Calculated properties

Compound  Symmetry  Functional  Remark  Result  observed
AlLiMnO₄  Imma  r2SCAN+U  -  magnetic moment 0.00 Bohr magnetons per atom  -
Ca2MnAsCl3  P4/mmm  DFT-PBE  -  theoretical density 2.92 g/cm^3; formation energy with respect to competing phases 247 meV atom⁻¹; E_coh 3.67 eV per atom  -
Be₅C₃FSc  R3m  DFT-PBEsol  -  formation enthalpy -0.75 eV per atom  -
NiO₆Rb₃  P1̄  r2SCAN+U  -  mean atomic volume 19.8 A^3/atom  -
MnCrF4  C2/m  DFT-r2SCAN  -  calculated energy band gap 1.68 eV  -
B₂Hf₃Ni₂Ru₃  P2/m  DFT-r2SCAN  -  formation enthalpy -0.70 eV per atom  -
NiTc₃  P6₃/mmc  DFT-r2SCAN  -  magnetic moment 0.00 Bohr magnetons per atom  -
NaCo2As2  I4/mmm  DFT-r2SCAN  -  mean atomic volume 17.0 A^3/atom  -
GaPt₃  P4/mbm  DFT-r2SCAN  -  formation enthalpy -0.48 eV per atom  GaPt3 (Pm-3m): formation enthalpy -165 kJ/mol, or -0.428 eV/atom (powder, direct synthesis calorimetry at 1373 K)
Mg4Ru7As6  Im-3m  DFT-PBE  -  formation enthalpy -0.35 eV per atom  -
AgGdIn  P6̄2m  DFT-r2SCAN  -  elastic shear modulus 26 GPa; elastic modulus 71 GPa  -
CoF₆FeNa  P312  r2SCAN+U  the magnetic order is undecided  magnetic moment 0.22 Bohr magnetons per atom  -
BeRu₂V  Fm3̄m  DFT-r2SCAN  -  B_0 260 GPa  -
BiO₄Yb  P2/c  DFT-r2SCAN  the magnetic order is undecided  magnetic moment 0.17 Bohr magnetons per atom  -
Li₂S₄SnSr  I4̄2m  r2SCAN+rVV10  -  theoretical density 3.28 g/cm^3; formation energy with respect to competing phases -15 meV atom⁻¹; E_coh 4.06 eV per atom  density 3.296 g/cm³ (tetragonal, calculated from X-ray cell)
F₃KOV  Aea2  r2SCAN+rVV10  -  calculated lowest direct bandgap 2.27 eV  -